We ran HSE06 on NaB3As (P-3m1) and found that its calculated least direct gap is 3.90 eV.
We ran HSE06 on BSe (R-3m) and found that its calculated least direct gap is 3.92 eV and its calculated band gap with spin-orbit coupling is 2.57 eV.
When pyrochlore Y2Ti2O7 (Fd-3m) is calculated with HSE06, the calculated least direct gap is 4.52 eV.
When CaAs2O6 (P-31m) is calculated with HSE06, the calculated least direct gap is 6.09 eV and the calculated band gap with spin-orbit coupling is 5.78 eV.
When barium sulfide (P6_3/mmc) is calculated with HSE06, the calculated least direct gap is 3.23 eV and the calculated band gap with spin-orbit coupling is 3.06 eV. As measured, BaS (Fm-3m) has a band gap of 3.78 eV. As measured, BaS (NaCl type, Fm-3m) has a smallest direct gap of 3.94 eV (single crystal, 2 K, direct gap at X point).
We ran HSE06 on arsenic trioxide (Pccn) and found that its calculated least direct gap is 3.95 eV and its calculated band gap with spin-orbit coupling is 3.95 eV. Measurements on As2O3 (monoclinic, P21/c) find a band gap of 4.0 eV. Measurements on As2O3 (phase not stated) find a band gap of 4.0 eV.
When BeCdSi2As4 (I-4) is calculated with r2SCAN, the calculated least direct gap is 1.54 eV.
We ran HSE06 on KGaO2 (Pbca) and found that its calculated least direct gap is 4.98 eV and its calculated band gap with spin-orbit coupling is 4.98 eV.
When SrLa3Cr2Ru2O12 (P1) is calculated with r2SCAN, the calculated least direct gap is 0.19 eV.
We ran HSE06 on Cu2V2Mo7S18 (C2/m) and found that its calculated least direct gap is 1.23 eV.
We ran r2SCAN+rVV10 on CdPdHf2O7 (Cmcm) and found that its calculated least direct gap is 1.95 eV.
When BiIn2AsS2 (P3m1) is calculated with HSE06, the calculated least direct gap is 0.32 eV and the calculated band gap with spin-orbit coupling is 0.12 eV.
When Sr9Bi2Te6 (Cmcm) is calculated with HSE06, the calculated least direct gap is 1.48 eV and the calculated band gap with spin-orbit coupling is 1.18 eV.
When CuGaGe2P4 (I-42m) is calculated with HSE06+D3, the calculated least direct gap is 1.06 eV, the calculated band gap with spin-orbit coupling is 0.82 eV, the density is 4.45 g/cm³ and the energy above competing phases is 18 meV/atom.
When Os2HfSn (Fm-3m) is calculated with HSE06, the calculated least direct gap is 1.14 eV and the calculated band gap with spin-orbit coupling is 0.81 eV.
We ran HSE06 on tin telluride (P2_13) and found that its calculated least direct gap is 1.24 eV and its calculated band gap with spin-orbit coupling is 1.12 eV. Experiment gives SnTe (Fm-3m) a band gap of 0.3 eV (0 K). Experiment gives SnTe (NaCl type, Fm-3m) a band gap of 0.18 eV (300 K).
When Ca2YMg2Ge2O8(AsO4) (I4_1/acd) is calculated with HSE06, the calculated least direct gap is 5.04 eV.
When VB2O4 (C2/c) is calculated with HSE06, the calculated least direct gap is 4.90 eV, the density is 4.07 g/cm³ and the energy above competing phases is -9 meV/atom.
We ran HSE06 on tetragonal gamma-lithium aluminate and found that its calculated least direct gap is 6.55 eV.
When In2AlN3 (Cc) is calculated with r2SCAN+rVV10, the calculated least direct gap is 1.07 eV.
We ran HSE06 on La4Te3S3 (Pmc21) and found that its calculated least direct gap is 0.81 eV and its calculated band gap with spin-orbit coupling is 0.62 eV.
We ran HSE06 on Li2GdSiO3N (Cm) and found that its calculated least direct gap is 5.46 eV.
We ran HSE06 on CsSe4S5 (P-1) and found that its calculated least direct gap is 1.89 eV.
We ran HSE06 on ZnMoO4 (P-1) and found that its calculated least direct gap is 5.17 eV. As measured, it has an optical gap of 3.96 eV (roughly, as the cut-off of a 2 mm thickness, at an unstated temperature, by optical transmission, on a single crystal).